We ran r2SCAN on ordered In<sub>0.75</sub>Ga<sub>0.25</sub>N [R-3m] (under 2.5 GPa pressure) and found that its calculated lowest direct band-gap energy E<sub>dir</sub> is 0.908 eV. When K<sub>2</sub>PdHg<sub>2</sub>Cl<sub>8</sub> (potassium palladium mercury chloride) [C2/m] ((100) plane strained biaxially by -1.5%) is calculated with HSE06, the calculated lowest direct band-gap energy E<sub>dir</sub> is 3.438 eV, the strain energy per atom is 1.084 meV per atom and the average in-plane stress (tensile positive) is -0.287 GPa. When C<sub>7</sub>H<sub>9</sub>N [C2/c] (under 1.5 GPa pressure) is calculated with SCC-DFTB+LJ (tight binding), the calculated lowest direct band-gap energy E<sub>dir</sub> is 4.362 eV. When zinc sulfide (ZnS) [P6<sub>3</sub>mc] (uniaxial strain ∥ [1-100]: +2.25%, transverse dimensions constant) is calculated with LDA, the calculated lowest direct band-gap energy E<sub>dir</sub> is 1.963 eV. In the lab, unstrained ZnS (sphalerite, F-43m) shows a band gap of 3.6 eV (at Γ). We ran r2SCAN0 on Ca<sub>4</sub>GeTe<sub>2</sub>S<sub>3</sub> [C2] and found that its calculated lowest direct band-gap energy E<sub>dir</sub> is 3.548 eV. When Pb2Mg6Se4Te3S [Fmm2] (-1% biaxial strain in the (001) plane) is calculated with r2SCAN, the calculated lowest direct band-gap energy E<sub>dir</sub> is 1.736 eV. When rhombohedral BiAlO3 [R3c] (+2% biaxial strain in the (10-10) plane) is calculated with GW (G0W0@HSE06), the calculated lowest direct band-gap energy E<sub>dir</sub> is 4.410 eV. We ran DD-PBE0 on C<sub>20</sub>H<sub>17</sub>N<sub>3</sub>O<sub>3</sub> [P1] and found that its calculated lowest direct band-gap energy E<sub>dir</sub> is 5.440 eV. When ordered Hg<sub>0.2</sub>Zn<sub>0.8</sub>Te [R3m] ([0001] axis strained uniaxially by -1%) is calculated with PBEsol, the calculated lowest direct band-gap energy E<sub>dir</sub> is 0.468 eV. We ran HSE06 on Si<sub>3</sub>C<sub>4</sub> [C2/m] and found that its calculated lowest direct band-gap energy E<sub>dir</sub> is 2.429 eV. When C<sub>7</sub>H<sub>4</sub>BrNO [P2<sub>1</sub>] (under 4 GPa pressure) is calculated with r2SCAN+D3(BJ), the calculated lowest direct band-gap energy E<sub>dir</sub> is 2.644 eV. We ran HSE06@PBE on scheelite-type calcium molybdate and found that its calculated lowest direct band-gap energy E<sub>dir</sub> is 5.234 eV. Measurements on it find a band gap of 3.79 eV (tetragonal scheelite, powder, UV-vis diffuse reflectance).